{"formula": "tetragonal AlB2P2As", "sg": "I-4m2, No. 119", "xc": "DFT (r2SCAN)", "lattice parameter a [Å]": 3.451, "unit-cell parameter c [Å]": 15.21, "ρ [g cm⁻³]": 3.400, "average distance from each atom to its closest neighbor [Å]": 2.090, "minimum first-shell coordination distance d_min of Al [Å]": 2.305, "maximum distance from Al to its first-shell neighbors [Å]": 2.305}
{"formula": "cubic Sn2Ba", "sg": "Fd-3m, No. 227", "xc": "SevenNet-0 (machine-learned potential)", "atomic volume [Å^3/atom]": 33.2, "observed": "Sn2Ba (P-3m1): volume = 34.65 Å³/atom (293 K, diffraction)"}
{"formula": "InGaAl2SbAs3", "sg": "Cm", "xc": "DFT (r2SCAN)", "formation energy [eV per atom]": -0.12}
{"formula": "triclinic ordered MnAs2.5P1.5", "sg": "P1, No. 1", "xc": "hybrid DFT (HSE06)", "formation energy [eV per atom]": 0.09}